Simulation summary

alpha-lithium gallate / r2SCAN / calculated energy band gap: 4.81 eV; vs experiment: LiGaO2 (Pna21): band gap 5.6 eV (powder, optical band gap)